formula & space group & case & functional & result & measured \\
\hline
Li2H4TeO6 & P1 & - & r2SCAN+rVV10 & energy of formation -1.42 eV/atom & - \\
NdAl3C3 & R3m & (11-20) surface & r2SCAN+rVV10 & surface energy 2.00 J/m2 & - \\
NaMg$_{3}$Pt$_{2}$Ga$_{2}$ & P3m1 & - & DFT (r2SCAN) & bulk modulus 65 GPa & - \\
AsO2 & Pna21 & - & G0W0 with spin-orbit coupling & theoretical band gap 4.13 eV & - \\
Y$_{3}$O$_{2}$ & P6$_{3}$/mmc & - & DFT (PBEsol) & bulk modulus 74 GPa & - \\
Sr$_{2}$PaN$_{3}$ & C2/m & neutral vacant N site (Va$_{\mathrm{N}}$) & DFT (r2SCAN) & change of the net moment by a vacancy 0.00 μB & - \\
Ba$_{2}$Mg$_{2}$Zn$_{2}$B$_{3}$As$_{4}$N$_{3}$ & P321 & neutral vacant As site (Va$_{\mathrm{As}}$), As-rich limit & DFT (r2SCAN) & defect formation energy 3.68 eV & - \\
Ti$_{5}$Re$_{3}$OsPd(001) surface & Pm & - & DFT (r2SCAN) & surface energy 2.80 J/m2 & - \\
NaY$_{2}$Au$_{4}$ & I4/mmm & - & DFT (r2SCAN) & bulk modulus 40 GPa & - \\
Ca$_{2}$NiSi$_{3}$(100) surface & C222$_{1}$ & non-spin-polarized & DFT (r2SCAN) & work function 3.76 eV & - \\
CsNaCa$_{4}$SiAs$_{2}$ & P2/m & - & DFT (r2SCAN) & volume 34.3 Å³/atom & - \\
LiReO$_{4}$ & I4$_{1}$cd & - & DFT (r2SCAN) & density 5.19 g/cm³; energy above competing phases 10 meV/atom; cohesive energy 5.40 eV/atom & LiReO4 (phase not stated): density 4.61 g/cm³ \\
Cu3Au-type ScPt$_{3}$ & - & - & DFT (r2SCAN) & volume 15.7 Å³/atom & volume 15.45 Å³/atom (diffraction) \\
Cs$_{3}$Ga$_{3}$Te$_{2}$S$_{4}$ & C2/c & - & DFT (r2SCAN) & energy of formation -1.11 eV/atom & - \\
RbZnSb & P63/mmc & - & hybrid DFT (HSE06) & theoretical least direct gap 1.26 eV; theoretical band gap with spin-orbit coupling 1.05 eV & - \\
Ni$_{12}$Zn$_{3}$GaN$_{3}$ & R$\bar{3}$m & - & a calculation of the electrons' pair interaction (RPA screening on LDA's bands, with Morel-Anderson retardation) & Coulomb repulsion μ* for phonons of 25 meV 0.15 & - \\